{"formula": "ScPb2NbO6", "sg": "Amm2", "case": "-2% biaxial strain in the (001) plane", "xc": "PBEsol", "relative change in the (001) interplanar spacing [%]": 1.698}
{"formula": "Sn2Al", "sg": "I4/mmm", "xc": "r2SCAN+rVV10", "electronic density of states near the Fermi level (within about 0.2 eV) [states/eV per atom]": 0.531}
{"formula": "Rb₂AgAsO₄", "sg": "P2₁/m", "xc": "PBEsol", "calculated minimum direct energy gap [eV]": 1.430}
{"formula": "V₅Fe₅Si₆", "sg": "Amm2", "xc": "PBE", "mean atomic volume [Å³ per atom]": 12.0}
{"formula": "Cu3Au-type NbIr₃", "case": "P = 7.5 GPa", "measured": "NbIr3 (Pm-3m) at ambient pressure: volume = 14.75 Å³/atom (diffraction)", "xc": "PBE", "mean atomic volume [Å³ per atom]": 14.8}
{"formula": "cobalt", "sg": "Fm-3m", "measured": "saturation moment per atom = 1.7 μB (close-packed cubic)", "xc": "PW91", "magnetic moment [μB/atom]": 1.66}
{"formula": "LiPdGa₂", "sg": "Fm-3m", "xc": "PBEsol", "calculated VBM–CBM gap [eV]": 0.00}
{"formula": "Ba₂SrPbO", "sg": "P4/mmm", "case": "+2.4% (001) biaxial strain", "xc": "PET-MAD-S 1.6 (machine-learned potential)", "softest optical mode frequency at q = 0 (negative if unstable) [cm-1]": 45.32}
{"formula": "sodium niobate", "sg": "R3c", "measured": "NaNbO3 (Pbcm): bulk modulus = 157.5 GPa (298 K)", "xc": "r2SCAN", "bulk modulus B [GPa]": 119}
{"formula": "yellow indium(III) iodide", "case": "-3% (001) biaxial strain", "measured": "unstrained InI3 (monoclinic, P21/c): density = 4.69 g/cm³ (298 K)", "xc": "r2SCAN+D3(BJ)", "lattice constant a [Å]": 9.573, "cell length b [Å]": 5.938, "cell parameter along the c axis [Å]": 12.59, "density ρ [g/cm³]": 4.818, "mean NN distance [Å]": 2.716, "shortest center-to-vertex distance in the In coordination polyhedron [Å]": 2.668}
{"formula": "ordered Zr₀.₅Ti₀.₅O₂", "sg": "Pmma", "xc": "r2SCAN", "hole conductivity effective mass (directional harmonic mean) [m_e]": 1.801}
{"formula": "CGeSi", "sg": "P3m1", "xc": "PBEsol", "density ρ [g/cm³]": 4.448, "mean NN distance [Å]": 1.987, "lattice constant a [Å]": 3.134, "cell parameter along the c axis [Å]": 19.79, "avg. NN distance at the C site (4 neighbors) [Å]": 1.894}